DFT results

hexagonal ReTa₃S₆ [P6₃22] (compare: mixture) was studied in RPBE against the same mixture, where its RPBE energy relative to the mixture of competing phases equals 86 meV/atom. tetragonal NbTlOBr₄ [P4] was studied in r2SCAN meta-GGA, where its volume per atom equals 30.0 Å³ per atom. triclinic KGe₃AsSe₅ [P1] was studied in HSE06 hybrid DFT, where its computed minimum direct band gap equals 1.92 eV. rhombohedral Ir₂Sn₃Te₃ [R3̄] was studied in r2SCAN+rVV10, where its volume per atom equals 25.8 Å³ per atom. Within r2SCAN meta-GGA, orthorhombic Au₂BaP₄ [Fddd] is found to have a volume per atom of 23.3 Å³ per atom. Measurements on it find a volume of 22.54 Å³/atom (293 K, diffraction). Within HSE06 hybrid DFT, rhombohedral ordered Hg₂Br₀.₅Cl₀.₅ [R3m] is found to have a computed electronic band gap of 1.66 eV. orthorhombic HfCrRbF₇ [Amm2] was studied in r2SCAN+U, where its largest atom-resolved magnetic moment equals 3.20 μ_B, its μ_0M_s equals 0.00 T and its energetic preference for ferromagnetism over the lowest-lying alternative ordering equals -9 meV per magnetic atom. Within r2SCAN meta-GGA, ScHf4N5 [I4/m] (wavelength: 633, thickness: 10) is found to have a red–green coordinate a* of -3, a b* of 11, a C* value in CIELAB colour space of 11, a solar absorptance of a flat surface of 12 %, a luminous transmittance T_lum at a film thickness of 10 nm of 72 % and a photon-energy span of the hyperbolic band of 0.00 eV. Within HSE06, on r2SCAN's cells, TlVF6 [P42/mcm] is found to have a linear pressure coefficient of E_g from HSE06 of -345 meV per GPa and a HSE06 bandgap deformation potential dE_g/dlnV of 7.19 eV. orthorhombic V₂TiH₆ [Immm] was studied in r2SCAN meta-GGA, where its net magnetization equals 0.00 μ_B/atom. rhombohedral AlLuHo₂S₆ [R3] was studied in HSE06 hybrid DFT (remark: 4f levels left out), where its computed electronic band gap equals 3.04 eV. Within r2SCAN+rVV10, tetragonal Bi₂Ba₄O [I4mm] is found to have a mass density of 6.29 g cm⁻³, an energy above the lowest-energy combination of other phases of -64 meV/atom and a cohesive energy E_c of 4.14 eV atom⁻¹. cubic PbSr₃Te₄ [Pm3̄m] was studied in DD-r2SCANH with spin-orbit coupling, where its computed electronic band gap equals 0.90 eV. tetragonal CoV₂B₂ [P4/mbm] was studied in r2SCAN meta-GGA, where its G equals 211.3 GPa and its modulus of elasticity equals 504 GPa. Within r2SCAN meta-GGA, monoclinic CoCr₃Ba₂As₄ [C2/m] is found to have a mass density of 5.46 g cm⁻³, an energy above the lowest-energy combination of other phases of 100 meV/atom, a cohesive energy E_c of 3.68 eV atom⁻¹ and a DOS(E_F) of 0.38 per eV per atom. orthorhombic K₃Si₂F₁₁ [Cmme] was studied in r2SCAN+rVV10, where its net magnetization equals 0.00 μ_B/atom. monoclinic AgKO₂ [C2/m] was studied in HSE06 hybrid DFT, where its computed minimum direct band gap equals 2.98 eV. tetragonal ZnBa₂N₂ [I4/mmm] was studied in HSE06 hybrid DFT, where its computed electronic band gap equals 1.24 eV. KRuAs [P4/nmm] was studied in r2SCAN meta-GGA, where its E_form equals -0.47 eV atom⁻¹. monoclinic KAsSe₂ [Cc] was studied in r2SCAN+rVV10, where its E_form equals -0.71 eV atom⁻¹. cubic RuP (ruthenium monophosphide) [P2₁3] (treated as non-magnetic) was studied in r2SCAN meta-GGA, where its G equals 91 GPa and its modulus of elasticity equals 239 GPa. trigonal GeS₂ (germanium(IV) sulfide) [P3̄m1] was studied in DFT (PBE), where its E_form equals -0.20 eV atom⁻¹. When GeS2 (phase not stated) is measured, the formation enthalpy is -125.4 kJ/mol (298 K). Within DFT (PBE), defect chalcopyrite SnHg₂Se₄ [I4̄] is found to have an E_form of -0.27 eV atom⁻¹. tetragonal ordered Cs₀.₅Rb₁.₅Br₃ [I4mm] was studied in r2SCAN+rVV10, where its mass density equals 3.45 g cm⁻³, its energy above the lowest-energy combination of other phases equals 36 meV/atom and its cohesive energy E_c equals 2.81 eV atom⁻¹.